DFT results

## Al5B2P7 (R3m)
PET-OMAD-S (machine-learned potential) results
energy of formation: -0.31 eV/atom

## Bi2FeNiO6 (R3), [0001] axis strained uniaxially by +0.75%
GGA-PBEsol results
volume: 11.4 Å³/atom

## ordered MgS0.125Se0.5Te0.375 (P3m1)
DFT-LDA results
hole mass (harmonic mean over directions): 0.525 m_e

## ScYAl2O6 (P-3m1)
MACE-MPA-0+D3(BJ) (machine-learned potential) results
energy of formation: -3.46 eV/atom

## ordered Sn0.5Si1.5GeC (Cm), under biaxial strain of +0.5% in the (010) plane
GFN1-xTB (tight binding) results
density of states within about 0.2 eV of the Fermi level: 0.253 states/eV per atom
energy relative to the unstrained cell: 0.721 meV/atom
mean in-plane stress, positive in tension: 1.040 GPa

## ordered TiI1.5Br1.5 (Pm)
DFT-LDA results
net moment: 0.00 μB/atom

## CuAu-I ordered In0.5Ga0.5As (P-4m2)
PET-MAD-S 1.6+D3(BJ) (machine-learned potential) results
elastic constant C44: 42.84 GPa
Poisson's ratio (Hill average): 0.274
Vickers hardness (empirical estimate): 4.850 GPa
longitudinal speed of sound in a polycrystal: 4.327 km/s
transverse speed of sound in a polycrystal: 2.413 km/s
elastic Debye temperature: 272.9 K

## TiMoN2 (Cc), under biaxial strain of -1.5% in the (100) plane
r²SCAN results
volume: 9.8 Å³/atom

## ordered Ge0.1875Si0.8125 (Cm), biaxially strained by +1.6% in the (001) plane, cell otherwise fixed
GGA-PBE results
mean electron mass: 0.28 m_e

## Au3Cu5O4 (C2)
GGA-PBE results
remark: doubtful: the gap is so narrow that the bands may be inverted
hole mass (harmonic mean over directions): 0.314 m_e

## ZrTiO4 (P-4m2)
GGA-PBE results
calculated band gap: 2.37 eV
expt.: ZrTiO4 (alloy, Pbcn): band gap = 3.65 eV (diffuse reflectance at room temperature)

## famatinite Cu3SbS4 (I-42m), -1% biaxial strain in the (001) plane
r²SCAN results
volume: 19.2 Å³/atom
expt.: unstrained Cu3SbS4 (I-42m): volume = 19.49 Å³/atom (diffraction)